Calculated properties

r2SCAN+D4 predicts that Ni3CrMo2O12 in P-1 has a calculated density of 4.71 g/cm^3 and a ΔE vs. competing phases of 16 meV per atom.

r²SCAN gives the (0001) KSrSc₆Au₈Ge₈ surface in P3m1 an E_surf of 0.5 J/m².

HSE06+D3 predicts that GeSe₂ in P4₂/nmc has a calculated minimum direct band gap of 1.25 eV, a calculated Eg (with SOC) of 1.12 eV, a calculated density of 5.21 g/cm^3 and a ΔE vs. competing phases of 20 meV per atom. When GeSe2 (P21/c) is measured, the band gap is 2.5 eV (crystalline). When GeSe2 (amorphous) is measured, the optical gap is 2.2 eV (optical absorption) and the density is 4.16 g/cm³ (293 K).

r2SCAN+rVV10 predicts that K₂NaAu in Cmcm has a calculated density of 3.12 g/cm^3, a ΔE vs. competing phases of 47 meV per atom, a cohesive energy of 1.81 eV atom⁻¹ and a DOS at EF of 0.32 per eV per atom.

r²SCAN predicts that Ac6TaO12 in R-3 has a net spin moment of 0.1 μ_B/atom.

r²SCAN predicts that the (10-14) surface of Ba6Pd5 in R-3 has an E_surf of 0.4 J/m².

r²SCAN predicts that CoAlF₆ in Fm3̄m has a ΔHf of -3.0 eV atom⁻¹.

r²SCAN predicts that Ba₂Nb₇O₈Se₂ in I4/mmm has a bulk elastic modulus of 120 GPa.

r2SCAN+rVV10 predicts that Sr₄GeTe₂ in I4̄2d has a ΔHf of -1.4 eV atom⁻¹.

r²SCAN predicts that Ba₄ZnO in P4/nmm has a ΔHf of -0.9 eV atom⁻¹.

HSE gives GaAlO₃ in Pna2₁ a calculated minimum direct band gap of 5.46 eV and a calculated Eg (with SOC) of 5.45 eV. When GaAlO3 (alloy, R-3c) is measured, the band gap is 6.45 eV (film, XPS energy-loss onset).

RPBE predicts that the (100) surface of ZrNi4In in F-43m has an oxygen adsorption energy calculated with the RPBE functional of -0.78 eV.

r2SCAN+rVV10 predicts that Li3Ti5Ir3Pt2Sn5 in I-4m2 has a calculated density of 10.03 g/cm^3, a ΔE vs. competing phases of 9 meV per atom and a cohesive energy of 5.35 eV atom⁻¹.

r²SCAN gives Ca₄Lu₂O₇ in R3̄m an average volume per atom of 13 Å³ per atom.

r²SCAN gives HfPt2Zn in Pmmn a ΔHf of -1.0 eV atom⁻¹.

GGA-PBEsol gives BeHfN₂ in P3m1 a ΔHf of -1.3 eV atom⁻¹.

r2SCAN+U+rVV10 predicts that cobalt blue (CoAl₂O₄) has a calculated density of 4.44 g/cm^3 and a ΔE vs. competing phases of -46 meV per atom. As measured, CoAl2O4 (Fd-3m) has a density of 4370 kg/m³, or 4.37 g/cm³ (291 K).

r²SCAN gives Ca₂SiS₄ in P2₁/m a net spin moment of 0.0 μ_B/atom.

r2SCAN+rVV10 predicts that Pm2Sn2O7 in Fd-3m (remark: 4f moments left out) has a net spin moment of 0.0 μ_B/atom.

r2SCAN+rVV10 predicts that Ni₂IrPt₂AgAu in Cmmm has an average volume per atom of 14 Å³ per atom.

r2SCAN+U gives Li₅Mo₃O₁₂ in P1̄ an average volume per atom of 14 Å³ per atom.

r²SCAN gives ZnInAsSe in Pmn2₁ a net spin moment of 0.0 μ_B/atom.

r2SCAN+rVV10 gives Na₈Au₂Te₅Cl₃₀ in P1̄ a calculated density of 3.17 g/cm^3 and a ΔE vs. competing phases of 33 meV per atom.

r2SCAN+rVV10 gives ilmenite-type MgGeO₃ an electron DOS mass of 0.36 m₀, a hole DOS mass of 10.66 m₀, a smallest vertical gap to the next band up among states near the conduction band edge of 2.87 eV, an electron effective mass in the lightest direction of 0.35 m₀, a heaviest principal electron mass of 0.40 m₀ and a splitting between the spin-up and spin-down conduction band minima of 0.00 eV.